Simulation summary

## rock-salt TiN (space group Fm-3m)
PBE0 results
elastic constant C33: 641 GPa
elastic constant C44: 187 GPa
elastic constant C66: 187 GPa
experimental value: C44 = 163 GPa (cubic)

## HgTe (space group F-43m)
vdW-DF-cx results
cell volume per atom: 34.9 Å³/atom
experimental value: volume = 34.01 Å³/atom (diffraction)

## 211 MAX phase AlCTi₂
SCAN results
a: 3.053 angstrom
c: 13.663 angstrom
experimental value: a = 3.06, c = 13.62 Å (H phase, Cr2AlC type)

## Be₂O₄Si (space group R3̄, no. 148)
PBE results
cell volume per atom: 9.1 Å³/atom
experimental value: volume = 8.82 Å³/atom (diffraction)

## CuAu-I-type MnPt
r2SCAN+rVV10 results
local spin moment on Mn: 4.01 μB
experimental value: ordered moment = 4.3 μB (tetragonal, for Mn, 290 K)

## TbFeO3 (space group Pnma)
PBE+D3 results
remark: of the electrons alone, at long wavelengths
refraction index: 3.47
Δn: 0.224

## pyrite-type OsTe₂
vdW-DF2 results
cell volume per atom: 25.2 Å³/atom
experimental value: volume = 21.81 Å³/atom (diffraction)

## beta-MnS
revTPSS results
local spin moment on Mn: 3.93 μB
experimental value: ordered moment = 5 μB (β, for Mn, 4.7 K)

## CeOs4P12 (space group Im-3)
PBE results
a: 8.119 angstrom
experimental value: a = 8.063 Å (X-ray diffraction)

## BrCuSe₃ (space group Pmna, no. 53)
r2SCAN+D3 results
bulk modulus K: 24 GPa

## rock-salt ThC (space group Fm-3m)
r2SCANh results
formation energy per atom: -0.44 eV per atom
experimental value: formation enthalpy = -0.642 eV/atom (298.15 K, combustion calorimetry)

## ZnMn2O4 (space group I41/amd)
r2SCAN+U results
remark: the highest of several in any direction; with HSE06's ε∞
zone-centre longitudinal optic mode frequency: 727 1/cm

## wolframite-type FeO₄W
HSEsol results
local spin moment on Fe: 3.41 μB
experimental value: ordered moment = 4.75 μB (for Fe, at 30 K, by neutron diffraction, on a powder)

## delafossite AgGaO₂ (space group R3̄m, no. 166)
revPBE results
formation energy per atom: -1.10 eV per atom

## Al₂₀LaV₂ (space group Fd3̄m, no. 227)
r2SCAN0 results
cell volume per atom: 16.4 Å³/atom
experimental value: volume = 16.99 Å³/atom (diffraction)

## wolframite-type MgO₄W (space group P2/c, no. 13)
vdW-DF-cx results
remark: without LO-TO splitting
highest Γ-point phonon frequency: 901 1/cm
experimental value: highest zone-centre phonon = 916.8 cm⁻¹ (wolframite, highest Raman-active mode (Ag); infrared modes not listed, Raman spectroscopy)

## covellite CuS (space group P6₃/mmc, no. 194)
RPBE results
remark: without LO-TO splitting
highest Γ-point phonon frequency: 418 1/cm
experimental value: CuS (hexagonal covellite, P63/mmc): highest zone-centre phonon = 474.6 cm⁻¹ (powder, nanostructure, Raman spectroscopy)

## alpha-KNO₃ (space group Pnma, no. 62)
r2SCAN0 results
static relative permittivity: 4.1
experimental value: static permittivity = 4.37 (powder, 293 K, radio-frequency dielectric measurement)

## NaCl-type PYb
PBE results
cell volume per atom: 22.1 Å³/atom
experimental value: volume = 21.39 Å³/atom (diffraction)

## Ag₂Y (space group I4/mmm, no. 139)
rVV10 results
cell volume per atom: 22.0 Å³/atom

## CuSiO3·H2O (space group R-3)
rev-vdW-DF2 results
elastic constant C33: 159 GPa
elastic constant C44: 38.8 GPa
elastic constant C66: 38.7 GPa

## CuAl2-type BFe₂
HSEsol results
a: 5.083 angstrom
c: 4.254 angstrom
experimental value: a = 5.132 Å (tetragonal)

## clausthalite (PbSe)
PBE0 results
remark: of the electrons alone, at long wavelengths
refraction index: 3.93
Δn: 0.000
experimental value: refractive index = 4.6 (at 3000 nm)

## Mn4Nb2O9 (space group P-3c1)
r2SCAN+rVV10 results
a: 5.271 angstrom
c: 14.228 angstrom
experimental value: a = 5.335, c = 14.32 Å (Nb2Mn4O9 type)